Calculated properties

As measured, Ca3SnO (Pm-3m) has a volume of 22.59 Å³/atom (diffraction). HSE06 hybrid DFT predicts that antiperovskite Ca3SnO (Pm-3m) has an atomic volume of 22.5 Å³ per atom. As measured, Bi2MoO6 (Pca21) has a volume of 13.62 Å³/atom (diffraction). r2SCAN meta-GGA predicts that Bi2MoO6 (Pca21) has an atomic volume of 13.9 Å³ per atom. r2SCAN meta-GGA predicts that Ru3Ga2Al2 (I4/mmm) has an atomic volume of 13.6 Å³ per atom. r2SCAN meta-GGA predicts that TiV3O4 (P-4m2) has an atomic volume of 9.7 Å³ per atom. DFT-LDA gives W5Si3 (P4/nmm) an atomic volume of 14.1 Å³ per atom. r2SCAN meta-GGA predicts that Cd2TaNbO7 (Imma) has an atomic volume of 12.8 Å³ per atom. HSE06 hybrid DFT predicts that MgHfTa2O8 (C2/c) has an atomic volume of 11.5 Å³ per atom. r2SCAN+rVV10 predicts that Na5Li(C2O4)3 (P1) has an atomic volume of 11.1 Å³ per atom. r2SCAN meta-GGA gives Ni4Pt (I4/m) an atomic volume of 11.6 Å³ per atom. r2SCAN+U gives FeGa(AsO4)2 (C2/m) an atomic volume of 11.4 Å³ per atom. r2SCAN meta-GGA gives Y4Be3O9 (R3) an atomic volume of 11.5 Å³ per atom. In the lab, HfN (Fm-3m) shows a volume of 11.53 Å³/atom (diffraction). r2SCAN meta-GGA gives HfN (P63/mmc) an atomic volume of 11.6 Å³ per atom. r2SCAN+rVV10 predicts that CeZnAsN (P4/nmm) has an atomic volume of 17.6 Å³ per atom. r2SCAN meta-GGA predicts that Y2HfTa2Ge4 (P21) has an atomic volume of 19.1 Å³ per atom. r2SCAN+rVV10 gives Li2Ge2O5 (Ccc2) an atomic volume of 12.4 Å³ per atom. r2SCAN+D4 predicts that Ta9S (P4/mmm) has an atomic volume of 17.4 Å³ per atom. r2SCAN+rVV10 predicts that KSc3S5 (Pnma) has an atomic volume of 22.9 Å³ per atom. r2SCAN+rVV10 predicts that KBaLuH6 (P-6m2) has an atomic volume of 14.2 Å³ per atom. r2SCAN meta-GGA gives NiCu6Al8 (Pm-3m) an atomic volume of 13.3 Å³ per atom. r2SCAN+rVV10 predicts that Mg2AlO2(BO3) (Pbam) has an atomic volume of 8.8 Å³ per atom. HSEsol gives Mg23SnTe18S6 (Amm2) an atomic volume of 30.2 Å³ per atom. In experiments on MoO3 (Pnma), the volume is 12.69 Å³/atom (diffraction). r2SCAN meta-GGA gives MoO3 (P21212) an atomic volume of 14.3 Å³ per atom. r2SCAN meta-GGA predicts that MnFe3N4 (P-4m2) has an atomic volume of 10.9 Å³ per atom. r2SCAN+rVV10 predicts that Mn2SnO6 (P-31m) has an atomic volume of 9.9 Å³ per atom.